Calculated properties

When GaAl2BN4 (I-4) (at 2 GPa) is calculated with r²SCAN, the lattice constant a is 4.219 Å, the lattice constant c is 8.361 Å, the density is 4.252 g/cm³, the mean distance to the nearest neighbour is 1.725 Å, the shortest distance from Ga to its first shell of neighbours is 1.927 Å and the longest distance from Ga to its first shell of neighbours is 1.927 Å.

We ran r²SCAN on D019 Fe3Sn (P63/mmc) (+1% uniaxial strain along [1-100]) and found that its lattice constant a is 5.519 Å, its lattice constant c is 4.343 Å, its density is 8.355 g/cm³, its mean distance to the nearest neighbour is 2.542 Å, its shortest distance from Sn to its first shell of neighbours is 2.737 Å and its longest distance from Sn to its first shell of neighbours is 2.786 Å. In the lab, unstrained Fe3Sn (Ni3Sn type, P63/mmc) shows a = 5.46 Å (high-temperature phase).

When Hf6PtAl2 (P-62m, no. 189) (at 2 GPa) is calculated with r²SCAN, the lattice constant a is 7.880 Å, the lattice constant c is 3.319 Å, the density is 12.28 g/cm³, the mean distance to the nearest neighbour is 2.818 Å, the shortest distance from Pt to its first shell of neighbours is 2.685 Å and the longest distance from Pt to its first shell of neighbours is 2.685 Å. In experiments on Hf6PtAl2 (P-62m) at ambient pressure, a = 7.905, c = 3.344 Å (polycrystal, X-ray powder diffraction).

We ran HSE06 on Al4N3P (Pm, no. 6) and found that its lattice constant a is 5.286 Å, its lattice constant b is 3.274 Å, its lattice constant c is 5.749 Å, its density is 3.020 g/cm³, its mean distance to the nearest neighbour is 1.943 Å and its β of the conventional cell is 90.56 °.

We ran r²SCAN on Co2MnNiB2 (Fmm2, no. 42) and found that its lattice constant a is 4.205 Å, its lattice constant b is 7.227 Å, its lattice constant c is 7.099 Å, its density is 7.793 g/cm³, its mean distance to the nearest neighbour is 2.133 Å and its shortest distance from Ni to its first shell of neighbours is 2.154 Å.

When NaBrF2 (P6_3/mmc, no. 194) is calculated with r²SCAN, the lattice constant a is 3.765 Å, the lattice constant c is 11.78 Å, the density is 3.235 g/cm³, the mean distance to the nearest neighbour is 2.088 Å, the shortest distance from F to its first shell of neighbours is 1.992 Å and the longest distance from F to its first shell of neighbours is 1.992 Å.

When BaAuO2 (C2/m, no. 12) is calculated with r²SCAN, the lattice constant a is 7.335 Å, the lattice constant b is 10.18 Å, the lattice constant c is 3.868 Å, the density is 8.424 g/cm³, the mean distance to the nearest neighbour is 2.193 Å and the β of the conventional cell is 90.19 °.

When Ti2Pt2Ni2InAl (P-4m2, no. 115) (+0.5% uniaxial strain along [001]) is calculated with r²SCAN, the lattice constant a is 4.234 Å, the lattice constant c is 6.546 Å, the density is 10.54 g/cm³, the mean distance to the nearest neighbour is 2.623 Å, the shortest distance from Al to its first shell of neighbours is 2.569 Å and the longest distance from Al to its first shell of neighbours is 2.594 Å.

When ordered Sn0.125Ge0.125Si0.75 (P-42m, no. 111) (+1.2% biaxial strain in the (001) plane) is calculated with r²SCAN, the lattice constant a is 5.672 Å, the lattice constant c is 5.559 Å, the density is 3.341 g/cm³, the mean distance to the nearest neighbour is 2.419 Å, the shortest distance from Ge to its first shell of neighbours is 2.431 Å and the longest distance from Ge to its first shell of neighbours is 2.431 Å.

We ran rVV10 on NOCl (P2_1/c, no. 14) (at 4 GPa) and found that its lattice constant a is 5.787 Å, its lattice constant b is 5.417 Å, its lattice constant c is 7.422 Å, its density is 2.314 g/cm³, its mean distance to the nearest neighbour is 1.529 Å and its shortest distance from N to its first shell of neighbours is 1.124 Å.

We ran r²SCAN on ordered InAs0.8Sb0.2 (R3m, no. 160) (at 1 GPa) and found that its lattice constant a is 4.358 Å, its lattice constant c is 53.42 Å, its density is 5.643 g/cm³, its mean distance to the nearest neighbour is 2.645 Å, its shortest distance from As to its first shell of neighbours is 2.620 Å and its longest distance from As to its first shell of neighbours is 2.654 Å.

We ran r²SCAN on ZnSiN2 (R3m) (at 6 GPa) and found that its lattice constant a is 3.025 Å, its lattice constant c is 15.41 Å, its density is 4.957 g/cm³, its mean distance to the nearest neighbour is 1.762 Å, its shortest distance from N to its first shell of neighbours is 1.635 Å and its longest distance from N to its first shell of neighbours is 2.068 Å.